Pt2LaSi2 [P4/nmm] was studied in DFT (r2SCAN), where its formation enthalpy equals -1.19 eV/atom. Within r²SCAN+rVV10, Zn15SiSe6S10 [R3m] is found to have a formation enthalpy of -0.81 eV/atom. Within DFT (r2SCAN), Na2ScInSe4 [P2/m] is found to have a formation enthalpy of -1.41 eV/atom. Cd2Pd2Ba [I4/mmm] was studied in DFT (r2SCAN), where its formation enthalpy equals -0.51 eV/atom. AlSiAsO6 [P42nm] was studied in r²SCAN+rVV10, where its formation enthalpy equals -2.48 eV/atom. Within r²SCAN+rVV10, KNaLiBiO4 [P2/c] is found to have a formation enthalpy of -1.59 eV/atom. Ti8Zn7LiN16 [P1] was studied in DFT (r2SCAN), where its formation enthalpy equals -1.04 eV/atom. Within r²SCAN+rVV10, Ca2BeAs2 [Ibam] is found to have a formation enthalpy of -1.14 eV/atom. Within DFT (r2SCAN), Gd9La7Si8O40 [P1] is found to have a formation enthalpy of -3.59 eV/atom. 1T-chromium ditelluride was studied in r²SCAN+D4, where its formation enthalpy equals -0.39 eV/atom. Within DFT (r2SCAN), tetragonal dimolybdenum boride [I4/mcm] is found to have a formation enthalpy of -0.33 eV/atom. As measured, it has a formation enthalpy of -25.5 kcal/mol (298 K). Within DFT (r2SCAN), SnMoSc4B8Sb [P3m1] is found to have a formation enthalpy of -0.69 eV/atom. Within DFT (PBEsol), CuAg17Zn12Al6 [Pm] is found to have a formation enthalpy of -0.08 eV/atom. Within DFT (r2SCAN), PdK2C2 [P-3m1] is found to have a formation enthalpy of -0.06 eV/atom. Within DFT (r2SCAN), SnGaBeAg3O6 [P-6c2] (spin-restricted) is found to have a formation enthalpy of -1.36 eV/atom. Within DFT (r2SCAN), W2BiS4Cl3 [P312] is found to have a formation enthalpy of -0.97 eV/atom. CdCuLiSiSe2S2 [Pc] was studied in r²SCAN+rVV10, where its formation enthalpy equals -0.78 eV/atom. Within r²SCAN+rVV10, Mg8TcSn7Sb16 [P-4] is found to have a formation enthalpy of -0.12 eV/atom. Co16Si15P [R3] was studied in DFT (r2SCAN), where its formation enthalpy equals -0.46 eV/atom. ZnHoPO [P4/nmm] was studied in DFT (r2SCAN), where its formation enthalpy equals -2.08 eV/atom. Within r²SCAN+U+rVV10, Co4Mn9O26 [P3c1] is found to have a formation enthalpy of -1.46 eV/atom. RhZr2Te6 [P-3m1] was studied in DFT (r2SCAN), where its formation enthalpy equals -0.84 eV/atom. Within HSEsol, Cu3AsS4 [I-42m] is found to have a formation enthalpy of -0.33 eV/atom. Experiment gives Cu3AsS4 (Pmn21) a formation enthalpy of -172.2 kJ/mol (powder, 298 K, EMF). Na10TaW2SbS16 [I-4] was studied in DFT (r2SCAN), where its formation enthalpy equals -1.06 eV/atom.